Calculated properties

| Compound | Symmetry | System | Method | Remark | Highest Γ-point phonon frequency [1/cm] | experimental value |
|---|---|---|---|---|---|---|
| CuMgO2 | Cmme | ε = +3% along [010], all other strain components zero | SevenNet-0 (machine-learned potential) | without LO-TO splitting | 467 | - |
| manganese thiogallate | I-4 | under biaxial strain of -1.5% in the (001) plane | DFT (PBEsol) | without LO-TO splitting | 359 | - |
| PtS6SnZr | P3m1 | - | PET-MAD-S 1.6+D3(BJ) (machine-learned potential) | without LO-TO splitting | 370 | - |
| AgBa2CuSb2 | P-6m2 | - | DFT (PBEsol) | without LO-TO splitting | 173 | - |
| Hg3LiPd2Y6 | I4mm | - | DFT (PBEsol) | without LO-TO splitting | 323 | - |
| YPt3B | P4mm | - | PET-OMAD-S (machine-learned potential) | without LO-TO splitting | 629 | - |
| W3Mo5 | P-4m2 | - | EAM (force field) | without LO-TO splitting | 274 | - |
| BrCl3Sn | Pmn21 | at 3 gigapascals | PET-OMat-S+D3(BJ) (machine-learned potential) | without LO-TO splitting | 380 | - |
| bismuth sulfoiodide | P21/m | - | vdW-DF-C09 | without LO-TO splitting | 248 | BiSI (orthorhombic paraelectric, Pnma): highest zone-centre phonon 285 cm⁻¹ (film, Raman) |
| Cu2GeS2Te | Imm2 | uniaxial strain ∥ [010]: -1% | r2SCAN meta-GGA | without LO-TO splitting | 375 | - |
| Al2As3B | I-4m2 | - | r2SCAN meta-GGA | without LO-TO splitting | 590 | - |
| LiTe2V | P63/mmc | lattice fixed to that of LiNbTe2 | r2SCAN meta-GGA | without LO-TO splitting | 302 | - |
| F2Sr2Te2Zn | P-4m2 | - | DFT (PBEsol) | without LO-TO splitting | 273 | - |
| wurtzite indium arsenide | P63mc | ε = +1.6% along [0001], all other strain components zero | rev-vdW-DF2 | without LO-TO splitting | 204 | InAs (P63mc): highest zone-centre phonon 217.2 cm⁻¹ (nanostructure, 78 K, Raman scattering) |
| CrCuTe4 | P2/m | under biaxial strain of +3% in the (100) plane | DFT (PBEsol) | without LO-TO splitting | 238 | - |
| BaRhO6I | P312 | +6.75% shear strain between [11-20] and [0001] | r2SCAN+D3(BJ) | without LO-TO splitting | 683 | - |